First-principles data

r²SCAN run on BaGa2GeTe5 in Ima2 finished: volume = 34.4 Å³ per atom
r²SCAN run on Ag₂SeO₄ in Fd3̄m finished: volume = 13.6 Å³ per atom; vs experiment: Ag2SeO4 (Fddd): volume = 14.60 Å³/atom (diffraction)
r²SCAN run on Cu₂SiO₃ in P1 finished: volume = 13.1 Å³ per atom
r²SCAN+U run on MnInO₅B in P2₁/c finished: volume = 10.0 Å³ per atom
r²SCAN run on Cu₂RhTi₂Ge₂Si₂ in Pnma, non-spin-polarized finished: volume = 14.5 Å³ per atom
r²SCAN run on IrAuO₄ in P2₁/c finished: volume = 11.0 Å³ per atom
r²SCAN+rVV10 run on Ga₃InSb₄ in P4̄3m finished: volume = 27.7 Å³ per atom
r²SCAN+rVV10 run on In₂GeS₅ in Imm2 finished: volume = 24.5 Å³ per atom